Calculated properties

[PET-OMat-S (machine-learned potential)] Pb4S2SeTe in C2/m: incompressibility = 47 GPa
[PBEsol] Cd3Pd2 in No. 164: incompressibility = 102 GPa
[LDA] Li4CuNI2 in Immm: incompressibility = 36 GPa
[PBEsol] NbTi2ZrGe2 in No. 99: incompressibility = 153 GPa
[SevenNet-l3i5 (machine-learned potential)] ZrK2F6 in No. 162: incompressibility = 30 GPa
[PBEsol] Y2O3 in No. 167: incompressibility = 147 GPa; vs measured: Y2O3 (C-type cubic bixbyite, Ia-3): bulk modulus = 147 GPa (powder, high-pressure XRD)
[SevenNet-l3i5 (machine-learned potential)] Cd2Rb2OSe2 in No. 12: incompressibility = 20 GPa
[EAM (force field)] AgTa2 in No. 129 (remark: doubtful: it relaxed to a cell whose proportions differ from the given one's by over 8%): incompressibility = 147 GPa
[PBEsol] AgLiB2O4 in No. 82: incompressibility = 183 GPa
[PBEsol] PbSi2Ge in No. 8: incompressibility = 59 GPa
[PET-OMAD-S (machine-learned potential)] half-Heusler AlLiSi: incompressibility = 67 GPa
[MACE-MPA-0 (machine-learned potential)] ScLiO2 in No. 122: incompressibility = 68 GPa
[PET-OMat-S (machine-learned potential)] Zr2CuAl2 in P4/mbm (remark: doubtful: the cell is unstable against strain in DFT): incompressibility = 108 GPa
[PET-OMat-S (machine-learned potential)] Ga2CuPSe2 in No. 119: incompressibility = 65 GPa
[r2SCAN] AlN in No. 225: incompressibility = 279 GPa; vs measured: bulk modulus = 221 GPa (rock-salt, high-pressure phase, zero-pressure value, energy-dispersive XRD)
[PET-OMAD-S (machine-learned potential)] Al2CuAgSe4 in No. 121: incompressibility = 65 GPa